According to r²SCAN, orthorhombic Mg2PtO4 (Imma) has a density of 6.62 g/cm³, an energy above competing phases of 11 meV/atom and a cohesive energy of 4.91 eV/atom.
According to HSE06, rhombohedral Tl2SrO2 (R-3m) has a formation energy of -1.42 eV per atom.
According to r²SCAN, the (010) surface of FeCo2B (Pnma) has a surface energy of 2.80 J/m².
According to r²SCAN, rhombohedral La24Cu21Sb32 (R3) has a density of 7.38 g/cm³, an energy above competing phases of 11 meV/atom, a cohesive energy of 4.32 eV/atom and a states at Fermi level of 0.23 per eV per atom.
At the HSE06 with spin-orbit coupling where it matters, over all directions level, Mg3Be8Al6Ge2N16 (C2/m) shows an electron effective mass of 0.37 electron masses.
According to r²SCAN+D4, trigonal Ti(PO3NH3)(PO4) (P3) has a density of 2.61 g/cm³ and an energy above competing phases of -6 meV/atom.
According to r²SCAN, monoclinic Li4CaW3O12 (P2/c) has a shear modulus of 45 GPa and a Young's modulus of 113 GPa.
At the r²SCAN level, monoclinic Na2PtCuSn2 (P2_1/c) shows a density of 7.05 g/cm³, an energy above competing phases of 47 meV/atom, a cohesive energy of 3.35 eV/atom and a states at Fermi level of 0.34 per eV per atom.
At the r²SCAN level, CrVO4-type GaPO4 shows a bulk modulus of 123 GPa.
At the r²SCAN+rVV10 level, tetragonal Mg2RhAgSb2 (P-4m2) shows a magnetic moment of 0.00 μB per atom.
According to r²SCAN, the (201) surface of NaLaTi2O6 (Cmmm) has a surface energy of 1.14 J/m².
According to r²SCAN, the rhombohedral LuRhO3 (11-20) surface (R3c) (on: cation) (remark: with the H2O split) has an adsorption energy of H2O on a metal or metalloid ion of -1.56 eV and an adsorption energy of H2O on a metal or metalloid ion less that of NH3 of 0.18 eV.
According to r²SCAN+rVV10, trigonal RbLiMg2I6 (P-31m) has a theoretical band gap of 4.25 eV.
According to r²SCAN+rVV10, trigonal In2(CN2)3 (P321) has a density of 3.82 g/cm³, an energy above competing phases of 18 meV/atom and a cohesive energy of 5.25 eV/atom.
According to r²SCAN, the tetragonal Mo3Si4 (001) surface (I4/mmm) has a surface energy of 2.36 J/m².
According to r²SCAN, tetragonal CrPt2 (I4/mmm) has a bulk modulus of 222 GPa.
At the r²SCAN+rVV10 level, orthorhombic K2TiO3 (Cmcm) shows a shear modulus of 30 GPa and a Young's modulus of 77 GPa.
At the r²SCAN level, the (001) surface of Ti4Pd20AgAu11In4 (P-1) shows an adsorption energy of O by r2SCAN of 2.61 eV, an adsorption energy of OOH by r2SCAN of 4.45 eV and an adsorption energy of O less that of OOH by r2SCAN of -1.84 eV.
At the r²SCAN level, monoclinic Bi4Ti3O12 shows a volume of 12.9 Å³ per atom. As measured, Bi4Ti3O12 (Fmmm) has a volume of 12.97 Å³/atom (diffraction).
According to r²SCAN+rVV10, triclinic Rb2Bi6O3S6Cl2 (P-1) has a volume of 25.2 Å³ per atom.
At the HSE06 level, Hf3Zr5N2 (Ibam) shows a theoretical band gap of 0.00 eV.
At the r²SCAN level, Ta2FeOsAl2 (Cmcm) shows a root-mean-square Fermi velocity of 2.88 10⁵ m/s, a plasma frequency along a of 2.56 eV, a plasma frequency along b of 2.34 eV and a plasma frequency along c of 2.85 eV.
According to r²SCAN+U, α-Co2P2O7 has a bulk modulus of 131 GPa.
At the r²SCAN+U+rVV10 level, wolframite NiWO4 shows a density of 7.99 g/cm³ and an energy above competing phases of -73 meV/atom.